## Pb$_3$Fe$_2$Si$_4$O$_{14}$ (space group P321, no. 150)
PBE+U results
highest spin magnetic moment among all atomic sites: 4.190 μB

## hafnium titanium oxide (HfTiO$_4$) (space group Pnc2, no. 30), +1.2% biaxial strain parallel to (001)
DFT-PBEsol results
directionally averaged hole effective mass (harmonic mean): 1.547 m_e
energy relative to the unstrained structure: 3.632 meV/atom
average in-plane stress (σ$_{xx}$ + σ$_{yy}$)/2 (tensile > 0): 4.314 GPa

## Mg$_2$SiO$_4$ (space group Fd-3m, no. 227), shear strain of +5.4% between the [001] and [110] directions
DFT-PBE results
conduction-band effective mass: 0.38 m_e

## Zn$_2$SSe (space group Pmn2$_1$, no. 31)
PBEsol+SOC results
computed energy band gap: 1.24 eV

## V3AsO7 (space group R3m)
PBE+U results
unit-cell parameter a: 8.226 Å
c: 7.246 Å

## Na$_2$SO (space group P31m, no. 157), -2% biaxial strain parallel to (0001)
MACE-MPA-0 (machine-learned potential) results
atomic volume: 17.4 Å³ per atom

## SnC4Si (space group P3m1)
MACE-MPA-0 (machine-learned potential) results
C11: 293.5 GPa
C12: 156.9 GPa
C13: 80.06 GPa
C33: 369.6 GPa
C44: -331.3 GPa

## hexagonal Ge2Sb2Te5 (space group P-3m1)
optB88-vdW results
atomic volume: 31.8 Å³ per atom

## Pt
DFT-PBE results
bulk modulus: 249 GPa
experimental value: bulk modulus 282.7 GPa (fcc, 300 K)

## In$_2$SeS (space group P-6m2, no. 187), +1% biaxial strain parallel to (0001)
DFT-HSE06 results
computed energy band gap: 1.16 eV

## zirconium hafnium oxide (ZrHf$_3$O$_8$) (space group C2/m, no. 12), at a pressure of 6 GPa
DFT (LDA) results
conduction-band effective mass: 0.73 m_e

## Ti$_8$Si$_7$Ge (space group P2/m, no. 10), +1.2% strain applied along the [100] axis
PET-OMAD-S (machine-learned potential) results
remark: doubtful
energy relative to the unstrained structure: 0.325 meV/atom
σ$_{uniaxial}$ (tensile > 0): 0.699 GPa

## indium copper oxide (InCuO) (space group P-42m, no. 111)
MACE-MPA-0 (machine-learned potential) results
atomic volume: 17.9 Å³ per atom

## GaAlN2 (space group P3m1), -1% biaxial strain in the (11-20) plane
PBE+D3 results
lowest q = 0 optical phonon frequency ν$_{opt}$ (minus sign if imaginary): 195.4 1/cm

## MnClI, two-dimensional structure
DFT-PBEsol results
remark: not the ground state; doubtful
E$_{vac}$ − E$_{CBM}$: 4.47 eV

## rutile (TiO$_2$), at a pressure of 6 GPa
DFT-PBE results
lowest q = 0 optical phonon frequency ν$_{opt}$ (minus sign if imaginary): 82.43 1/cm
average high-frequency dielectric constant: 7.898
direction-averaged n(0): 2.810
experimental value: TiO2 (rutile, P42/mnm) at ambient pressure: electronic permittivity 7.3 (square of refractive index), refractive index 2.71 (at 500 nm)

## L10 PtCo (space group P4/mmm)
optB86b-vdW results
remark: not the ground state; doubtful: the run may have ended in a false, metastable or unconverged electronic or spin state
atomic volume: 13.1 Å³ per atom
experimental value: volume 13.34 Å³/atom (diffraction)

## CoFe intermetallic (space group P3m1, no. 156)
DFT-PBE results
magnetization M: 1.85 μ_B/atom
experimental value: CoFe (Pm-3m): net moment 2.42 μB/atom (at room temperature, by vibrating sample magnetometry, on an annealed powder)

## Y$_5$Pb$_3$ intermetallic (space group P6$_3$/mcm, no. 193), +3% biaxial strain in (10-10), no Poisson relaxation
optB86b-vdW results
computed energy band gap: 0.00 eV

## ZrMoS$_3$Te (space group P3m1, no. 156)
PBE+D3(BJ) results
atomic volume: 20.3 Å³ per atom

## cubic perovskite AgTaO$_3$, +3% biaxial strain parallel to (001)
DFT-PBEsol results
calculated density: 8.610 g cm⁻³
⟨d$_{NN}$⟩: 2.162 Å
minimum first-shell coordination distance d$_{min}$ of O: 1.955 Å
largest O–ligand distance in the first coordination shell: 2.038 Å
relative change in the (001) interplanar spacing: -1.211 %
experimental value: unstrained AgTaO3 (perovskite type): density 9.244 g/cm³ (X-ray cell volume)

## Ca$_4$PNbS$_8$ (space group C2/m, no. 12)
PET-MAD-S 1.6 (machine-learned potential) results
E$_f$: -1.48 eV per atom

## SnSeTe, two-dimensional structure
DFT-PBEsol results
remark: doubtful
work function Φ: 5.07 eV

## AgCrS2 (space group P-3m1), on the lattice of NaCrS2
CHGNet 0.3.0 (machine-learned potential) results
C11: 77.14 GPa
C12: 46.04 GPa
C13: 39.67 GPa
C33: 55.49 GPa
C44: -25.06 GPa

## gallium iodide (Ga$_4$I$_7$) (space group R-3m, no. 166), in the unit cell of Ga$_4$Br$_7$
HSE06@PBE results
computed energy band gap: 1.50 eV

## Ir$_4$PtNi$_2$Al intermetallic (space group R-3m, no. 166)
DFT-PBEsol results
DOS within ~0.2 eV of E$_F$: 1.331 states/eV per atom

## copper indium oxide (CuInO$_2$) (space group P4mm, no. 99)
DFT-PBEsol results
remark: doubtful
E$_f$: -0.82 eV per atom

## HfZrTiN3 (space group P3m1), +1.5% biaxial strain in the (0001) plane
DFT-PBEsol results
relative change in the (0001) interplanar spacing: -1.232 %

## kesterite Cu$_2$ZnSnSe$_4$ (space group I-4, no. 82)
RPBE+D3 results
atomic volume: 23.1 Å³ per atom
experimental value: Cu2ZnSnSe4 (I-42m): volume 22.93 Å³/atom (diffraction)

## AlB$_2$N$_2$P (space group Cm, no. 8)
HSEsol results
computed energy band gap: 2.18 eV

## tungsten titanium silicide (WTi$_3$Si$_4$) (space group Pmm2, no. 25), +1% biaxial strain parallel to (010)
DFT-PBEsol results
atomic volume: 14.7 Å³ per atom

## lanthanum bismuth aluminum oxide (LaBi$_5$Al$_2$O$_{12}$) (space group Cm, no. 8)
SevenNet-0 (machine-learned potential) results
E$_f$: -1.96 eV per atom